First-principles data

| Formula | Symmetry | Method | Volume per atom [Å³ per atom] | experiment |
|---|---|---|---|---|
| monoclinic Ti<sub>2</sub>SiS<sub>5</sub> | C2/m | r2SCAN+rVV10 | 19.0 | - |
| monoclinic Sr<sub>4</sub>Y<sub>4</sub>Mn<sub>2</sub>Fe<sub>3</sub>Zr<sub>3</sub>O<sub>24</sub> | Cc | HSE06 | 12.2 | - |
| cubic bismuth niobate | P2<sub>1</sub>3 | r2SCAN | 15.9 | BiNbO4 (P-1): volume = 13.55 Å³/atom (diffraction) |
| Pb2PoS | R-3m | r2SCAN | 31.8 | - |
| tetragonal Ag<sub>2</sub>SiO<sub>5</sub> | P4/mmm | r2SCAN | 14.7 | - |
| SrTi2H6 | P21/c | r2SCAN | 10.1 | - |
| orthorhombic MoNi<sub>2</sub>Si<sub>2</sub> | Pbca | r2SCAN | 11.9 | - |
| monoclinic MgCrP<sub>4</sub>O<sub>12</sub> | C2/c | r2SCAN+U | 12.1 | - |
| orthorhombic ZrTi<sub>2</sub>WN<sub>6</sub> | Pmm2 | r2SCAN | 10.0 | - |
| tetragonal Zn<sub>3</sub>InSi | P4/mmm | r2SCAN | 17.8 | - |
| trigonal Th<sub>2</sub>Fe<sub>9</sub>Si | P3m1 | r2SCAN | 15.3 | - |
| triclinic RuTa<sub>2</sub>O<sub>7</sub> | P1 | r2SCAN+rVV10 | 11.5 | - |